Ge3Si3N8 (space group Pm) (-1.5% uniaxial strain along [010]) was studied in WC, where its calculated band gap equals 3.37 eV.

PbSi5C2Ge4 (space group Cm, no. 8) was studied in GFN1-xTB (tight binding), where its B0 equals 89 GPa.

Li2Sn5 (space group P4/mbm, no. 127) was studied in r2SCAN (remark: doubtful: the k-mesh, or the interpolation on it, may be too coarse), where its electronic density of states near the Fermi level (within about 0.4 eV) equals 0.313 states/eV per atom.

Within PET-OMAD-S (machine-learned potential), alpha-Sn (-0.8% uniaxial strain along [001]) is found to have a volume per atom of 34.7 Å³/atom. In experiments on unstrained Sn (Fd-3m), the volume is 34.19 Å³/atom (diffraction).

Within PBE0@PBE, K2Zn3P2I2 (space group Ima2) (on the lattice of K2Zn3P2Br2) is found to have a calculated band gap of 3.64 eV.

Sr2BiTaO6 (space group Amm2, no. 38) was studied in PBEsol, where its volume per atom equals 23.1 Å³/atom.

Cs3ZnCl5 (space group I4/mcm) (+3% uniaxial strain along [110], other dimensions held) was studied in PBEsol, where its strain-induced change in total energy equals 1.595 meV atom⁻¹ and its applied uniaxial stress (σ > 0 for tension) equals 0.608 GPa.

Within PBE, Pb2ZrTiO6 (space group Pmm2, no. 25) is found to have a volume per atom of 14.4 Å³/atom.

ZrGeO4 (space group Pmn21, no. 31) (-1.5% biaxial strain in the (100) plane) was studied in AM05, where its CBM effective mass equals 0.40 m₀.

Within PBEsol, Cu2InGaO4 (space group P-3m1, no. 164) is found to have a volume per atom of 12.2 Å³/atom.

Within HSE06, ScIn2GaO6 (space group R3) (+3% biaxial strain in the (0001) plane) is found to have a calculated Eg (direct) of 3.460 eV.

cubic perovskite SnHfO3 (at 3 GPa) was studied in PBE, where its volume per atom equals 13.8 Å³/atom.

Within PBEsol, FeZn3C4 (space group Immm, no. 71) (at 8 GPa) is found to have a cell length a of 3.398 Å, a b-axis lattice constant of 4.241 Å, a c-axis lattice parameter of 10.40 Å, a density ρ of 6.646 g/cc, a mean nearest-neighbor separation of 1.745 Å and a minimum distance from Zn to its nearest neighbors of 2.147 Å.

SnGeO2 (space group P4/nmm, no. 129) was studied in rVV10, where its isotropic shear modulus μ (Hill approximation) equals 20.02 GPa, its E_VRH equals 51.97 GPa, its elastic stiffness c11 equals 95.80 GPa, its elastic stiffness c12 equals 92.90 GPa and its elastic stiffness c13 equals 14.37 GPa.

Within PBEsol, w-BN (space group P63mc, no. 186) (+3% uniaxial strain along [11-20], other dimensions held) is found to have a frequency of the lowest Γ-point optical mode (negative values denote imaginary frequencies) of 464.5 cm⁻¹ and an ε∞ (isotropic average) of 4.672. Experiment gives unstrained BN (phase not stated) an electronic permittivity of 4.5.

Within PBE, PbSi2CGe2 (space group P3m1, no. 156) is found to have an E_form of 0.54 eV per atom.

Within r2SCAN, Pb3SiC2 (space group P3m1, no. 156) (at 3 GPa) is found to have an electronic density of states near the Fermi level (within about 0.2 eV) of 0.286 states/eV per atom.

CoZrN2Cl (space group F222) (+1.2% biaxial strain in the (001) plane) was studied in MACE-MPA-0 (machine-learned potential) (remark: doubtful), where its volume per atom equals 14.9 Å³/atom.

Within PBE, SnGeSi4N8 (space group Pm, no. 6) (-2% biaxial strain in the (001) plane) is found to have a mean in-plane stress (negative in compression) of -6.859 GPa.

A nanosheet of PbO (-0.5% biaxial strain in its plane) was studied in PBE (remark: without LO-TO splitting), where its maximum zone-center phonon frequency (no LO-TO splitting) equals 466 cm⁻¹.

Hf2TiVO8 (space group C2/m) (-2.4% biaxial strain in the (001) plane) was studied in r2SCAN, where its largest local spin magnetic moment μ_spin equals 0.978 μ_B.

Within PBEsol, GeScGaSe4 (space group I-4m2, no. 119) is found to have a volume per atom of 22.0 Å³/atom.

Within r2SCAN, wurtzite GeC (space group P63mc) (started as wurtzite) is found to have a density ρ of 5.892 g/cc, a mean nearest-neighbor separation of 1.976 Å, a cell length a of 3.222 Å, a c-axis lattice parameter of 5.305 Å and a min. NN distance for Ge of 1.976 Å.

Within LDA, Ag7Cd (space group Cmmm, no. 65) (-1% biaxial strain in the (010) plane) is found to have an electronic density of states near the Fermi level (within about 0.2 eV) of 0.259 states/eV per atom and a mean in-plane stress (negative in compression) of -1.314 GPa.

Ni4HCl (space group P2/m, no. 10) was studied in PBE, where its volume per atom equals 12.3 Å³/atom.

CdMn2ZnTe4 (space group Cm, no. 8) (-1% biaxial strain in the (001) plane) was studied in PBEsol, where its volume per atom equals 30.5 Å³/atom.

Within r2SCAN, TaTiC (space group P-3m1, no. 164) is found to have an electronic density of states near the Fermi level (within about 0.2 eV) of 0.763 states/eV per atom.

Within PBE+D3(BJ), 1T-TiSe2 (space group P-3m1, no. 164) (at 2 GPa) is found to have a frequency of the lowest Γ-point optical mode (negative values denote imaginary frequencies) of 144.0 cm⁻¹.

Within PBEsol, MnPdF4 (space group Cmmm, no. 65) (spins ferromagnetic) is found to have a volume per atom of 13.2 Å³/atom.

Within PW91, Fe3Co5 (space group Pmm2, no. 25) is found to have a magnetic moment of 1.96 Bohr magnetons per atom.

Within r2SCAN, Zn8S5Se3 (space group P3m1, no. 156) is found to have an E_form of -0.92 eV per atom.

Sc2YN3 (space group P-3m1, no. 164) was studied in PBEsol, where its volume per atom equals 12.2 Å³/atom.